Q: What does DFT (r2SCAN) give for EuZnIO6 (space group #149)?
A: The largest site-resolved magnetic moment is 6.01 μB, the saturation magnetization is 0.60 T and the energy advantage of parallel spin alignment over the best alternative arrangement is 2 meV per magnetic atom.

Q: What does r2SCAN+rVV10 give for TiVO4 (space group #65)?
A: The calculated density is 4.49 g/cm³ and the energy of cohesion is 6.54 eV per atom.

Task: estimate the hybrid DFT (HSE06) result for KCu2I3 (space group #36).
Answer: theoretical minimum direct band gap 2.97 eV

Task: estimate the DFT (r2SCAN) result for SrLaScO4 (space group #12).
Answer: calculated density 5.39 g/cm³, energy above the convex hull of competing phases 22 meV/atom and energy of cohesion 6.58 eV per atom

Q: What does DFT (r2SCAN) give for Y2CoRu3Si4 (space group #115)?
A: The net magnetization is 0.00 Bohr magnetons per atom.

Task: estimate the DFT (r2SCAN) result for PbGe2O6 (space group #149).
Answer: net magnetization 0.00 Bohr magnetons per atom

Task: estimate the DFT (r2SCAN) result for HgF2 (space group #187).
Answer: calculated density 8.40 g/cm³, energy above the convex hull of competing phases 140 meV/atom and energy of cohesion 2.21 eV per atom
In the lab, HgF2 (Fm-3m) shows a cohesive energy of 2.25 eV per atom (heats of formation).

Task: estimate the DFT (r2SCAN) result for GdNiPb (space group #62).
Answer: largest site-resolved magnetic moment 7.11 μB, saturation magnetization 0.00 T, magnitude of the spin polarisation of the Fermi-level density of states 0.0 % and energy advantage of parallel spin alignment over the best alternative arrangement -7 meV per magnetic atom

Task: estimate the DFT (r2SCAN) result for AcIr4B4 (space group #86).
Answer: theoretical band gap 0.00 eV

Task: estimate the DFT (r2SCAN) result for KVO2 (space group #166).
Answer: theoretical band gap 0.46 eV

Task: estimate the r2SCAN+rVV10 result for Cs2O (space group #136).
Answer: net magnetization 0.00 Bohr magnetons per atom

Task: estimate the hybrid DFT (HSE06) result for AgAu3O4 (space group C2/m).
Answer: theoretical minimum direct band gap 1.95 eV

Q: What does DFT (r2SCAN) give for MoMnP2 (space group #194) (NM calculation)?
A: The heat of formation is -0.48 eV per atom.

Q: What does DFT (r2SCAN) give for SrRhPd4As3 (space group Cmcm)?
A: The calculated density is 8.51 g/cm³, the energy above the convex hull of competing phases is 40 meV/atom, the energy of cohesion is 4.23 eV per atom and the N(E_F) is 0.48 per eV per atom.

Task: estimate the DFT (r2SCAN) result for LiMn2GeN (space group #123).
Answer: V/N 12.1 Å³ per atom

Q: What does DFT (PBE) give for NdPt2 (space group #227)?
A: The V/N is 19.8 Å³ per atom.
As measured, NdPt2 (Fd-3m) has a volume of 18.98 Å³/atom (diffraction).